Simulation summary

Calculations on the (1 0 0) surface of MnSr2TeO6 (I4/m, #87) (8.4 Å thick film) with HSE06 hybrid DFT (remark: not the ground state) yield a largest on-site spin moment of 3.443 μ_B.

With PBEsol+SOC, we obtain for the (11-20) surface of CoLaPoO6 (P312, #149) (5.2 Å thick film) a largest on-site spin moment of 1.164 μ_B and a magnitude of the largest atomic orbital magnetic moment of 0.012 μ_B.

Calculations on HCrO2 (Pc) with DFT-LDA yield a largest on-site spin moment of 2.620 μ_B.

With DFT (PBEsol), we obtain for a Ta_Hf center in HfMnF6 (R-3, #148) (site fraction 1/4) a largest on-site spin moment of 4.367 μ_B.

With AM05+U, we obtain for WMnAl2O8 (Cmmm, #65) a largest on-site spin moment of 3.056 μ_B.

Calculations on BiCrO3 (bismuth chromite) (Pnma, #62) with r2SCAN meta-GGA (remark: not the ground state) yield a largest on-site spin moment of 2.567 μ_B. As measured, BiCrO3 (C2/c) has an ordered moment of 2.55 μB (for Cr, by neutron diffraction).

Calculations on corundum-type V2O3 (R-3c) with HSE06 hybrid DFT yield a largest on-site spin moment of 1.897 μ_B. Measurements on V2O3 (R-3c) find an ordered moment of 1.2 μB (for V).

Calculations on the (0 0 1) surface of FeCr2S4 (iron chromium sulfide) (C2/m, #12) (10.2 Å thick film) with HSEsol yield a largest on-site spin moment of 3.335 μ_B.